α-LiAlO2 (space group R-3m), -0.5% biaxial strain in the (11-20) plane
functional: rigid-ion Morse (force field)
volume: 7.9 Å³/atom
observed: unstrained LiAlO2 (P41212): volume = 10.52 Å³/atom (diffraction)

Ni6Si2Ge (space group P-6), at 15 GPa
functional: SevenNet-l3i5 (machine-learned potential)
volume: 10.7 Å³/atom

ZrWN2 (space group P-3m1)
functional: GGA-PBE
volume: 11.2 Å³/atom

ZnCd2Te3 (space group Cmc21)
functional: bond-order (force field)
volume: 31.7 Å³/atom

Al3As2Sb (space group Cm)
functional: GGA-PBEsol
volume: 24.9 Å³/atom

Al2PAs (space group P3m1)
functional: MS2
volume: 21.7 Å³/atom

TaTiSi2 (space group R-3m)
functional: GGA-PBE
volume: 16.8 Å³/atom

gamma-titanium monohydride (space group P42/mmc), (001)-plane biaxial strain: -1.5%
functional: GGA-PBEsol
volume: 9.5 Å³/atom

Pt8GeSi7 (space group Pm), uniaxially strained by -2% along [001]
functional: GGA-PBEsol
volume: 15.0 Å³/atom

LuSi2NbO8 (space group I-4m2), (001)-plane biaxial strain: +1.5%
functional: GGA-PBE
volume: 11.4 Å³/atom

NiAs-type SnCu (space group P63/mmc), at 3 GPa
functional: GGA-PBE
volume: 18.7 Å³/atom
observed: SnCu (P63/mmc) at ambient pressure: volume = 19.33 Å³/atom (diffraction)

SnZnCu2S3Se (space group C2)
functional: r2SCAN meta-GGA
volume: 20.6 Å³/atom

Co6MoTa (space group P4/mmm), (001)-plane biaxial strain: +3%
functional: MACE-MPA-0 (machine-learned potential)
volume: 12.2 Å³/atom

CdSiN2 (space group R3m)
functional: PET-MAD-S 1.6 (machine-learned potential)
volume: 12.1 Å³/atom

HfTiN (space group Cmmm)
functional: MACE-MPA-0 (machine-learned potential)
volume: 14.0 Å³/atom

Nb2W2Mo (space group I4/mmm), +3% biaxial strain in the (001) plane
functional: PET-OMat-S (machine-learned potential)
volume: 17.5 Å³/atom

ReZrS2Te2 (space group P-6m2)
functional: PBE+D3(BJ)
volume: 22.1 Å³/atom

VK2O3F (space group Pnma)
functional: PBE+U
volume: 19.1 Å³/atom

Ni2ReSi (space group Fm-3m)
functional: GGA-PBEsol
volume: 11.8 Å³/atom

ditantalum pentoxide (space group Cmmm), (001)-plane biaxial strain: -1%
functional: rev-vdW-DF2
volume: 13.5 Å³/atom
observed: unstrained Ta2O5 (Pmmm): volume = 12.73 Å³/atom (diffraction)

rhombohedral barium metatitanate, uniaxially strained by -3.6% along [1-100]
functional: rigid-ion Morse (force field)
remark: doubtful
volume: 12.6 Å³/atom
observed: unstrained BaTiO3 (R3m): volume = 12.84 Å³/atom (diffraction)

TiCu4S4 (space group I-42m)
functional: GGA-PBEsol
volume: 16.8 Å³/atom

neodymium copper oxide (space group I4/mmm)
functional: DFT-LDA
volume: 12.3 Å³/atom
observed: volume = 13.45 Å³/atom (20 K, diffraction)

manganese diboride (space group P6/mmm), (0001)-plane biaxial strain: +3%
functional: GGA-PBEsol
volume: 7.7 Å³/atom
observed: unstrained MnB2 (P6/mmm): volume = 7.92 Å³/atom (diffraction)